DFT results

crystal  symmetry  system  functional  remark  cell volume per atom [Å³/atom]  observed
Ru3Co2Ga5  R-3m  -  SevenNet-0 (machine-learned potential)  -  13.3  -
Cd3HgS3Se  P3m1, #156  -  Stillinger-Weber (force field)  -  25.6  -
Mg3MnTe4  P-4m2  -  MACE-MPA-0 (machine-learned potential)  -  34.1  -
Zn2SeTe  R3m, #160  -1% equibiaxial strain in (0001)  PBE  -  26.2  -
Ni2PtGeSi2  Pmm2, #25  P = 4 GPa  PBEsol  -  12.6  -
MnP-type NiSi  Pnma  -1% biaxial strain in the (001) plane  PBE  -  12.1  unstrained NiSi (Pnma): volume = 12.15 Å³/atom (diffraction)
NiPtCo2Fe4  Amm2, #38  uniaxially strained by -1.2% along [100]  PET-OMat-S (machine-learned potential)  doubtful: it relaxed to a cell whose proportions differ from the given one's by over 8%  12.1  -
AlCu2Ag2  R3m, #160  uniaxially strained by +1.2% along [0001]  BLYP  -  16.2  -
stannite-type ZnCu2GeTe4  -  uniaxially strained by +1.5% along [001]  PBEsol  -  26.7  -
CdCuPb2O4  P4/mmm, #123  -  PBE  -  17.2  -
Ni2PdCoSi8  Cm, #8  +1.6% equibiaxial strain in (010)  r2SCAN  -  13.7  -
Pb  Im-3m, #229  -  WC  -  30.9  Pb (Fm-3m): volume = 30.32 Å³/atom (diffraction)